DFT results

| Formula | Space group | Case | Functional | Calculated E_g [eV] | experiment |
|---|---|---|---|---|---|
| tetragonal WSi2 | I4/mmm | (110) surface, 15.9 Å film | PBEsol | 0.00 | WSi2 (hexagonal, P6222): band gap = 0.4 eV (film, from temperature dependence of resistivity, resistivity versus temperature) |
| Zn3SSeTe | P3m1 | (11-20) surface, 8.2 Å film | PBE0@PBE | 3.33 | - |
| TaNbW2Se3S5 | Pm | - | r2SCAN+D3(BJ) | 0.00 | - |
| WSeS | - | atomically thin sheet | GFN1-xTB (tight binding) | 2.09 | - |
| Zn2SSe(11-20) | #156 | d_slab = 5.9 Å | HSE06 | 3.53 | - |
| BiSbSe2Te | #160 | atomically thin sheet, 1 layer thick | WC | 0.84 | bulk BiSbSe2Te (phase not stated): band gap = 0.3 eV (single crystal, approximate, bulk gap of topological insulator) |
| PdNiIn3 intermetallic | #156 | (11-20) facet, d_slab = 8.9 Å | PBEsol | 0.00 | - |
| AgAl3 intermetallic | #12 | (010) facet, d_slab = 8.9 Å | PW91 | 0.00 | - |
| Ge3Si3N8 | Pm | - | r2SCAN0 | 5.98 | - |
| MoN | P63/mmc | (11-20) surface, 7.1 Å film | vdW-DF-cx | 0.00 | bulk MoN (P63mc): band gap = 0 eV (a metal, no gap) |
| Al2SbP | R3m | (11-20) surface, 4.1 Å film | HSE06 | 2.55 | - |
| delafossite RhCuO2(10-10) | #166 | d_slab = 3.5 Å | PBE | 0.00 | RhCuO2 (R-3m): optical gap = 1.9 eV (roughly, at an unstated temperature, by diffuse reflectance, on a powder) |